Computed values

According to r2SCAN, Zr₃Co₈Ni (No. 8) has a unit-cell edge length a of 8.381 angstrom, a lattice parameter b of 4.839 angstrom and a cell length c of 8.338 angstrom.

According to r2SCAN, an aluminum dopant on a zinc site (site 1 of 3) in MgZn₅O₆ (No. 3) (1 in 10) has a unit-cell edge length a of 4.549 angstrom, a lattice parameter b of 4.575 angstrom, a cell length c of 7.196 angstrom, an average bond length at the dopant site (4 nearest neighbors) of 1.796 angstrom and a relative change in mean atomic volume of -0.121 %.

At the r2SCAN level, YbPtBi (No. 216) shows a unit-cell edge length a of 6.709 angstrom. Measurements on it find a = 6.591 Å (half-Heusler, single crystal).

At the HSE06 level, a bismuth dopant on a zinc site in Mg₂ZnS₂Se (No. 36) (1 in 8) shows a unit-cell edge length a of 12.16 angstrom, a lattice parameter b of 7.013 angstrom, a cell length c of 6.598 angstrom, an average bond length at the dopant site (4 nearest neighbors) of 2.856 angstrom and a relative change in mean atomic volume of 2.414 %.

According to r2SCAN, Ti₂Pd₅ (No. 15) has a unit-cell edge length a of 12.58 angstrom, a lattice parameter b of 4.690 angstrom, a cell length c of 7.207 angstrom, a density of 9.847 g cm⁻³, a nearest-neighbor distance averaged over all atoms of 2.622 angstrom and an angle between the a and c axes of the conventional cell of 95.32 °.

At the r2SCAN level, a sulfur dopant on an oxygen site in rutile tungsten dioxide (6.25% S) (remark: doubtful: the cells may differ in a second way, such as a distortion that only some of them made, so their differences needn't come from the stated change) shows a unit-cell edge length a of 4.996 angstrom and a cell length c of 2.758 angstrom.

According to HSE06, a rhodium dopant on a copper site in copper(I) oxide (No. 224) (1 in 16) has a unit-cell edge length a of 4.289 angstrom, an average bond length at the dopant site (2 nearest neighbors) of 2.050 angstrom and a relative change in mean atomic volume of 0.356 %.

At the r2SCAN level, strontium tellurite (No. 14) shows a unit-cell edge length a of 6.795 angstrom, a lattice parameter b of 7.237 angstrom and a cell length c of 8.715 angstrom. Experimentally, it has a = 6.776, b = 7.219, c = 8.677 Å (293 K, powder X-ray diffraction, on the paper's own axes).

At the r2SCAN level, Sr2Zn2GeSn (P-6m2) shows a unit-cell edge length a of 4.480 angstrom and a cell length c of 9.117 angstrom.

At the r2SCAN level, Zn substituting for Mg in Mg2Pt9Ni (P4/mmm) (1 in 8) shows a unit-cell edge length a of 3.897 angstrom, a cell length c of 11.72 angstrom, an average bond length at the dopant site (12 nearest neighbors) of 2.758 angstrom and a relative change in mean atomic volume of 0.112 %.

According to r2SCAN, an osmium dopant on a ruthenium site in FeSi-type RuGe (1 in 16) has a unit-cell edge length a of 4.860 angstrom, an average bond length at the dopant site (13 nearest neighbors) of 2.787 angstrom and a relative change in mean atomic volume of 0.208 %.

At the r2SCAN level, V₇Ir (No. 229) shows a unit-cell edge length a of 5.958 angstrom, a density of 8.618 g cm⁻³, a nearest-neighbor distance averaged over all atoms of 2.580 angstrom and an average nearest-neighbor distance around Ir (CN = 8) of 2.580 angstrom.

According to r2SCAN, Hf₂Ni₉As (No. 123) has a unit-cell edge length a of 3.657 angstrom and a cell length c of 10.88 angstrom.

At the PBEsol level, a gold dopant on a palladium site (12-fold site) in Pd₂Ni (No. 12) (1 in 24) shows a unit-cell edge length a of 10.20 angstrom, a lattice parameter b of 2.717 angstrom, a cell length c of 6.071 angstrom, an average bond length at the dopant site (12 nearest neighbors) of 2.722 angstrom and a relative change in mean atomic volume of 0.483 %.

At the PBEsol level, a gallium dopant on a germanium site in germanium ditelluride (No. 82) (1 in 10) shows a unit-cell edge length a of 5.749 angstrom, a cell length c of 11.26 angstrom, an average bond length at the dopant site (4 nearest neighbors) of 2.635 angstrom and a relative change in mean atomic volume of -1.265 %.

According to r2SCAN, Rb₂KAt₃ (No. 164) has a unit-cell edge length a of 5.284 angstrom and a cell length c of 12.97 angstrom.

According to r2SCAN, Ca₂HgO₃ (No. 71) has a unit-cell edge length a of 3.435 angstrom, a lattice parameter b of 4.778 angstrom, a cell length c of 10.19 angstrom, a density of 6.529 g cm⁻³, a nearest-neighbor distance averaged over all atoms of 2.368 angstrom and an average nearest-neighbor distance around Hg (CN = 6) of 2.456 angstrom.

At the r2SCAN level, an aluminum dopant on a niobium site (7-fold site) in Nb₅Se₄ (No. 87) (1 in 15) shows a unit-cell edge length a of 9.903 angstrom, a cell length c of 3.497 angstrom, an average bond length at the dopant site (7 nearest neighbors) of 2.659 angstrom and a relative change in mean atomic volume of 0.589 %.

At the HSE06 level, a nitrogen dopant on an oxygen site (site 1 of 7) in Al₂Ti₂GeO₉ (No. 12) (1 in 18) shows a unit-cell edge length a of 14.96 angstrom, a lattice parameter b of 5.666 angstrom, a cell length c of 7.233 angstrom, an average bond length at the dopant site (3 nearest neighbors) of 1.935 angstrom and a relative change in mean atomic volume of 0.316 %.

According to PBEsol, a potassium dopant on a lanthanum site in La₂Zn₃GaGe₄ (No. 21) (1 in 6) has a unit-cell edge length a of 6.353 angstrom, a lattice parameter b of 6.338 angstrom, a cell length c of 9.828 angstrom, an average bond length at the dopant site (18 nearest neighbors) of 3.408 angstrom and a relative change in mean atomic volume of 0.443 %.

At the r2SCAN level, an arsenic dopant on a bismuth site (8-fold site) in CuHf₂Bi₃ (No. 115) (1 in 12) shows a unit-cell edge length a of 4.007 angstrom, a cell length c of 8.621 angstrom, an average bond length at the dopant site (8 nearest neighbors) of 2.801 angstrom and a relative change in mean atomic volume of -1.996 %.

At the r2SCAN level, a lead dopant on an antimony site in A15 V₃Sb (No. 223) (1 in 8) shows a unit-cell edge length a of 4.916 angstrom, an average bond length at the dopant site (12 nearest neighbors) of 2.785 angstrom and a relative change in mean atomic volume of 0.679 %.

At the PBEsol level, SnSi₆ (No. 12) shows a unit-cell edge length a of 6.834 angstrom, a lattice parameter b of 3.945 angstrom and a cell length c of 22.79 angstrom.

According to r2SCAN, Pb substituting for Sc (site 4 of 4) in YSc4AlN6 (Pm) (1 in 16) has a unit-cell edge length a of 4.603 angstrom, a lattice parameter b of 4.565 angstrom, a cell length c of 7.085 angstrom, an average bond length at the dopant site (6 nearest neighbors) of 2.337 angstrom and a relative change in mean atomic volume of 1.370 %.